Simulation summary

We ran r²SCAN on LaZrTa₃O₁₁ (space group P6₃22) and found that its cell volume per atom is 13.5 Å³/atom.
When RaSn (space group Cmcm) is calculated with r²SCAN, the cell volume per atom is 43.0 Å³/atom.
When Nb₂B₃ (space group Cmcm) is calculated with r²SCAN, the cell volume per atom is 10.1 Å³/atom.
We ran r²SCAN on Sr₂FeN₂ (space group P-1) and found that its cell volume per atom is 18.5 Å³/atom.
Experiment gives MgSiO3 (Pbcn) a volume of 11.19 Å³/atom (diffraction). We ran r²SCAN on protoenstatite (MgSiO₃) and found that its cell volume per atom is 10.8 Å³/atom.
As measured, BaB2S4 (Cc) has a volume of 20.99 Å³/atom (diffraction). We ran r2SCAN+rVV10 on BaB₂S₄ (space group Cc) and found that its cell volume per atom is 21.0 Å³/atom.
We ran GGA-PBEsol on Zr₂S (space group Pnnm) and found that its cell volume per atom is 18.0 Å³/atom.
We ran r2SCAN+U on CaLaFeWO₆ (space group P1) and found that its cell volume per atom is 12.5 Å³/atom.